DFT results

C₁₆H₁₁ClO (P1), +1% biaxial strain parallel to (001), zero out-of-plane strain | HSE06+D3(BJ) (remark: doubtful) | electron effective mass 5.70 m_e
Bi₂OS₂ (P4/nmm) | MS2 | calculated band gap 0.97 eV [experiment: optical gap = 0.99 eV (from a Tauc plot that assumes a direct transition, at an unstated temperature, by diffuse reflectance, on a powder)]
P₄PdSi₃ (I4̄2m) | SCAN (remark: doubtful: it includes the strain energy of another functional's geometry) | formation energy -0.26 eV/atom
LiAg2F4 (Fd-3m) | DFT-HSE06 | calculated band gap 0.00 eV
AgCu₇ (P6̄m2), at a pressure of 12 GPa | EAM (force field) | volume 12.7 Å³/atom
Ge₄Rh (P3₁21) | BEEF-vdW (remark: doubtful: the average over energy may be far from the value at the Fermi level itself, and can even change the other way) | density of states within about 0.4 eV of the Fermi level 0.298 states/eV per atom
Y3GaO6 (Cmc21), +0.8% uniaxial strain along [100] | DFT-HSE06 | longest distance from Y to its first shell of neighbours 2.549 Å | mean transverse strain -0.182 %
Ir₄Mn (C2/m), at a pressure of 2 GPa | vdW-DF-C09 | density of states within about 0.4 eV of the Fermi level 0.944 states/eV per atom | largest spin moment on one atom 2.025 μB
V2Cr3 (I4/mmm) | DFT (LDA) (remark: doubtful: it includes the strain energy of another functional's geometry) | formation energy -0.08 eV/atom
Cd₂Pb₃S₂Te₃ (Cm) | PET-OMAD-S (machine-learned potential) | shear modulus (Hill average) 19.21 GPa | Young's modulus (Hill average) 50.68 GPa | Poisson's ratio (Hill average) 0.319 | longitudinal speed of sound in a polycrystal 3.045 km/s | transverse speed of sound in a polycrystal 1.569 km/s | elastic Debye temperature 173.2 K
ordered Mg₀.₂Zn₀.₈S₀.₂Te₀.₈ (I4̄m2), +1.5% [110] uniaxial strain | SevenNet-0 (machine-learned potential) | energy relative to the unstrained cell 0.576 meV/atom | uniaxial stress, positive in tension 0.439 GPa
Cu₂S₂SeSn (C2/m) | DFT-r2SCAN (remark: doubtful: it relaxed to a cell whose proportions differ from the given one's by over 8%) | calculated band gap 0.00 eV
C14H14N4S6 (P-1) | r2SCAN+D3(BJ)-ATM | calculated band gap 0.46 eV
Ta3C2 (Cmcm) | HISS | volume 12.3 Å³/atom
AgAlCl₆FrK (F4̄3m) | DFT-PBEsol | volume 25.4 Å³/atom
B₄Ni (R3̄m) | DFT (LDA) (remark: without LO-TO splitting) | highest zone-center phonon 972 cm-1